{"compound": "HfW₂TiO₈", "space_group": "P2/m", "system": "+2.4% biaxial (001) strain at constant perpendicular cell length", "method": "PET-OMat-S (machine-learned potential)", "remark": "doubtful: it relaxed to a cell whose proportions differ from the given one's by over 8%", "energy difference ΔE with respect to the unstrained lattice [meV atom⁻¹]": 20.42, "half-trace of the in-plane stress tensor (compression negative) [GPa]": 10.80}
{"compound": "Pt₂Ir₂SiGe₃", "space_group": "Pm", "method": "PBEsol", "E_form [eV atom⁻¹]": -0.54}
{"compound": "GeSc2Te4", "system": "sheet", "method": "HSE06", "remark": "doubtful", "work function Φ [eV]": 5.05}
{"compound": "KBiHf2O6", "space_group": "Amm2", "system": "-1.5% biaxial strain in the (100) plane", "method": "PET-OMat-S (machine-learned potential)", "energy difference ΔE with respect to the unstrained lattice [meV atom⁻¹]": 5.371, "half-trace of the in-plane stress tensor (compression negative) [GPa]": -4.145}
{"compound": "modified-fluorite ruthenium dioxide", "experiment": "RuO2 (P42/mnm): Debye temperature = 544 K (single crystal, calorimetric, T^3 term of specific heat down to 2 K)", "method": "vdW-DF-C09", "ν_H": 0.282, "polycrystalline longitudinal sound velocity [km/s]": 8.258, "transverse sound velocity v_t of the polycrystalline aggregate [km/s]": 4.551, "Debye temperature (elastic) [K]": 715.6}
{"compound": "Al₆PAs₅", "space_group": "Pm", "method": "PBEsol", "atomic volume [Å³/atom]": 22.5}
{"compound": "YScAlN₃", "space_group": "I4mm", "method": "PBEsol", "E_form [eV atom⁻¹]": -1.55}
{"compound": "NbAl₅", "space_group": "P6₃22", "system": "-1.6% axial strain in the [0001] direction", "method": "PET-MAD-S 1.6 (machine-learned potential)", "remark": "without LO-TO splitting", "top zone-centre optical mode [cm^-1]": 377}